Relaxed structures from a DFT study of diamond (Fd-3m) with N on 3.12% of the C sites (5.5×10²¹ cm⁻³); periodic array of neutral dopants, at the undoped r2SCAN lattice

They can include metastable forms, forms that only their symmetry keeps from distorting, and reference structures, such as a clean host or a free molecule. Many lattices were held, and may come from another functional.

A doped cell (C31N, net moment 1 μB), relaxed in r2SCAN on the undoped crystal's lattice:
{"group": "R3m", "cell": {"a": 10.068, "c": 6.166}, "sites": [["C", "3a", 0, 0, 0.2902], ["C", "9b", 0.0007, 0.5004, 0.0005], ["C", "9b", 0.0825, 0.1649, 0.9096], ["C", "9b", 0.0842, 0.1685, 0.6638], ["C", "9b", 0.1666, 0.0833, 0.3372], ["C", "9b", 0.1668, 0.3337, 0.5821], ["C", "9b", 0.1693, 0.0846, 0.5847], ["C", "18c", 0.0845, 0.4171, 0.9164], ["C", "18c", 0.0851, 0.4179, 0.6659], ["N", "3a", 0, 0, 0.9634]]}
